{"formula": "Bi2AsSeCl", "sg": "I-4m2", "case": "2 GPa", "xc": "LDA", "volume [Å3/atom]": 25.7}
{"formula": "VNi3", "sg": "P63/mmc", "xc": "r²SCAN", "volume [Å3/atom]": 10.9, "experiment": "VNi3 (I4/mmm): volume = 11.14 Å³/atom (diffraction)"}
{"formula": "Zr7C3N4", "sg": "R-3m", "case": "-1% [11-20] uniaxial strain", "xc": "PBEsol", "volume [Å3/atom]": 12.2}
{"formula": "Kr", "sg": "P63/mmc", "case": "+2% [1-100] uniaxial strain", "xc": "rVV10", "volume [Å3/atom]": 42.5}
{"formula": "Ca2AsI", "sg": "P3m1", "xc": "PBEsol", "volume [Å3/atom]": 33.3, "experiment": "Ca2AsI (R-3m): volume = 31.10 Å³/atom (diffraction)"}
{"formula": "PtNiNb2", "sg": "P2/m", "case": "biaxial ε∥ = +1.5%, (001) plane", "xc": "PBEsol", "volume [Å3/atom]": 15.2}
{"formula": "C9H5F3MoO3", "sg": "P1", "case": "2 GPa", "xc": "HSE06+D3(BJ)", "volume [Å3/atom]": 10.6, "experiment": "C9H5F3MoO3 (P1) at ambient pressure: volume = 12.06 Å³/atom (123 K, diffraction)"}
{"formula": "AuCs", "sg": "Pm-3m", "xc": "rev-vdW-DF2", "volume [Å3/atom]": 39.7, "experiment": "volume = 38.60 Å³/atom (293 K, diffraction)"}
{"formula": "tetragonal HfSrO3", "sg": "I4/mcm", "xc": "r²SCAN", "volume [Å3/atom]": 13.6}
{"formula": "Cu2HfSSe2", "sg": "C2/m", "case": "+2.4% uniaxial strain along [010]", "xc": "BEEF-vdW", "volume [Å3/atom]": 21.2}
{"formula": "ordered Si0.375Ge0.625O2", "sg": "P1", "xc": "PBEsol", "volume [Å3/atom]": 12.6}
{"formula": "PbCdSnSe3", "sg": "P3m1", "xc": "PET-OMAD-S (machine-learned potential)", "volume [Å3/atom]": 25.6}
{"formula": "MnPdCoFe3", "sg": "P3m1", "case": "5 GPa", "xc": "PBEsol", "volume [Å3/atom]": 11.5}
{"formula": "MoAu3Ni", "sg": "C2/c", "xc": "r²SCAN", "volume [Å3/atom]": 15.7}
{"formula": "A15 Cr3Pt", "sg": "Pm-3n", "case": "+2.25% biaxial strain in the (111) plane", "xc": "PBEsol", "volume [Å3/atom]": 12.5, "experiment": "unstrained Cr3Pt (Pm-3n): volume = 13.03 Å³/atom (diffraction)"}
{"formula": "Ba2PtCu", "sg": "R3m", "xc": "r²SCAN", "volume [Å3/atom]": 37.0}
{"formula": "OsCrTa2", "sg": "P4/mmm", "xc": "PBEsol", "volume [Å3/atom]": 15.0}
{"formula": "Mn3CoNi4", "sg": "P4/mmm", "case": "+1.5% biaxial strain in the (001) plane", "xc": "PBEsol", "volume [Å3/atom]": 10.7}
{"formula": "FeCaSb2", "sg": "P4/nmm", "case": "1 GPa", "xc": "PET-OMat-S (machine-learned potential)", "volume [Å3/atom]": 23.2}
{"formula": "CO2-III", "sg": "Cmce", "xc": "BEEF-vdW", "volume [Å3/atom]": 16.0, "experiment": "CO2 (Pa-3): volume = 14.82 Å³/atom (150 K, diffraction)"}
{"formula": "AlNi", "sg": "P213", "xc": "PBEsol", "volume [Å3/atom]": 12.0, "experiment": "AlNi (Pm-3m): volume = 11.96 Å³/atom (diffraction)"}
{"formula": "ordered CdHf0.5Zr0.5N2", "sg": "Imma", "case": "46% unlike-species pairs, Imma ordering", "xc": "PBEsol", "volume [Å3/atom]": 12.6}
{"formula": "Ni4Co4N", "sg": "I4/mmm", "xc": "PBEsol", "volume [Å3/atom]": 9.9}
{"formula": "Mg2Ge", "sg": "P-62m", "xc": "r²SCAN", "volume [Å3/atom]": 19.8}
{"formula": "Ruddlesden-Popper Ba2SnO4", "sg": "I4/mmm", "xc": "PBEsol", "volume [Å3/atom]": 16.2, "experiment": "volume = 16.17 Å³/atom (diffraction)"}
{"formula": "CClF3", "sg": "Cmc21", "case": "4 GPa", "xc": "LDA", "volume [Å3/atom]": 11.3}
{"formula": "body-centered cubic Mo", "case": "biaxial ε∥ = -1.5%, (111) plane", "xc": "AM05", "volume [Å3/atom]": 15.1, "experiment": "unstrained Mo (Im-3m): volume = 15.57 Å³/atom (diffraction)"}
{"formula": "ordered Mg0.5Cd0.25Zn0.25S", "sg": "Cm", "case": "6 GPa", "xc": "CHGNet 0.3.0 (machine-learned potential)", "volume [Å3/atom]": 21.0}
{"formula": "wurtzite HgS", "sg": "P63mc", "xc": "HSE06", "volume [Å3/atom]": 26.1, "experiment": "HgS (F-43m): volume = 25.05 Å³/atom (diffraction)"}
{"formula": "Sn3Ca4O10", "sg": "I4/mmm", "xc": "PBEsol", "volume [Å3/atom]": 13.3}
{"formula": "AlAu2Zr", "sg": "Fm-3m", "xc": "EAM (force field)", "volume [Å3/atom]": 19.4}
{"formula": "ordered CdS0.5Se0.25Te0.25", "sg": "P3m1", "case": "-3% [0001] uniaxial strain", "xc": "AM05", "volume [Å3/atom]": 27.9}